{"compound": "spinel ZnGa2O4", "space_group": "Fd-3m", "method": "SevenNet-0 (machine-learned potential)", "volume [Å³/atom]": 10.8}
{"compound": "Nb6AlAu", "space_group": "Pm-3", "method": "rev-vdW-DF2", "volume [Å³/atom]": 17.7}
{"compound": "Ti2BiAlO6", "space_group": "R3", "method": "DFT (PBEsol)", "volume [Å³/atom]": 11.0}
{"compound": "In4GaBP3As3", "space_group": "Cm", "method": "DFT (LDA)", "volume [Å³/atom]": 22.5}
{"compound": "orthorhombic MgSiN2", "method": "DFT (PBEsol)", "volume [Å³/atom]": 10.7}
{"compound": "SrI2", "space_group": "Pnma", "measured": "volume = 42.38 Å³/atom (diffraction)", "method": "PBE+D4", "volume [Å³/atom]": 42.0}
{"compound": "ordered Ge1.5Si1.5N4", "space_group": "Pm", "method": "PET-OMAD-S (machine-learned potential)", "volume [Å³/atom]": 11.4}
{"compound": "TiPtSe2Te2", "space_group": "Pm", "method": "r2SCAN+D3(BJ)", "volume [Å³/atom]": 24.3}
{"compound": "Al", "space_group": "Fm-3m", "measured": "volume = 16.41 Å³/atom (diffraction)", "method": "EAM (force field)", "volume [Å³/atom]": 16.4}
{"compound": "ordered Ge0.25Si0.75O2", "space_group": "Pmmm", "method": "DFT (PBE)", "volume [Å³/atom]": 8.4}
{"compound": "SrPbF4", "space_group": "R-3m", "method": "DFT (PBEsol)", "volume [Å³/atom]": 16.5}
{"compound": "SnS2", "space_group": "Pa-3", "method": "SevenNet-0+D3(BJ) (machine-learned potential)", "volume [Å³/atom]": 21.3}
{"compound": "LaYAl6", "space_group": "P-6m2", "method": "DFT (PBEsol)", "volume [Å³/atom]": 20.4}
{"compound": "CoCu", "space_group": "P2/m", "method": "DFT (PBEsol)", "volume [Å³/atom]": 10.9}
{"compound": "NiPd", "space_group": "R-3m", "method": "MEAM (force field)", "volume [Å³/atom]": 13.2}
{"compound": "CSi5", "space_group": "C2/m", "method": "DFT (LDA)", "volume [Å³/atom]": 16.0}
{"compound": "wurtzite CdS", "measured": "volume = 25.12 Å³/atom (diffraction)", "method": "DFT (r2SCAN)", "volume [Å³/atom]": 25.4}
{"compound": "ordered Mg0.5Zn0.5Ga0.5Al1.5O4", "space_group": "R3m", "method": "SevenNet-0 (machine-learned potential)", "volume [Å³/atom]": 10.0}
{"compound": "AlAs", "measured": "volume = 22.67 Å³/atom (diffraction)", "method": "PET-OMat-S (machine-learned potential)", "volume [Å³/atom]": 23.6}
{"compound": "rock-salt CaTe", "space_group": "Fm-3m", "measured": "volume = 31.93 Å³/atom (diffraction)", "method": "PET-MAD-S 1.6 (machine-learned potential)", "volume [Å³/atom]": 32.6}
{"compound": "RuCoPtNi", "space_group": "P4mm", "method": "DFT (PBEsol)", "volume [Å³/atom]": 12.3}
{"compound": "ordered Cd0.5Hg0.5Se", "space_group": "P3m1", "method": "Stillinger-Weber (force field)", "volume [Å³/atom]": 27.9}
{"compound": "AgTaO3", "space_group": "R-3c", "measured": "AgTaO3 (R3c): volume = 12.10 Å³/atom (diffraction)", "method": "MACE-MPA-0 (machine-learned potential)", "volume [Å³/atom]": 12.5}
{"compound": "ScZnAlO4", "space_group": "Imma", "method": "SevenNet-l3i5 (machine-learned potential)", "volume [Å³/atom]": 11.0}
{"compound": "ordered Mg0.75Hg0.25Te", "space_group": "P-43m", "method": "DFT (PBEsol)", "volume [Å³/atom]": 33.6}
{"compound": "Sr2SbVO6", "space_group": "Pm", "method": "DFT (PBE)", "volume [Å³/atom]": 16.1}
{"compound": "Sn2Si6GeC7", "space_group": "Imm2", "method": "DFT (PBE)", "volume [Å³/atom]": 13.1}
{"compound": "zinc-blende BeS", "space_group": "F-43m", "method": "PET-MAD-S 1.6 (machine-learned potential)", "volume [Å³/atom]": 14.4}
{"compound": "ordered In0.5Ga0.5As", "space_group": "R3m", "method": "DFT (PBE)", "volume [Å³/atom]": 26.7}
{"compound": "Ta2WMo2", "space_group": "Fmmm", "method": "PET-OMAD-S (machine-learned potential)", "volume [Å³/atom]": 16.3}
{"compound": "Zn5Se4Te", "space_group": "R3m", "method": "PET-OMat-S (machine-learned potential)", "volume [Å³/atom]": 24.8}
{"compound": "Al4SiO8", "space_group": "C2/m", "method": "rigid-ion Morse (force field)", "volume [Å³/atom]": 9.2}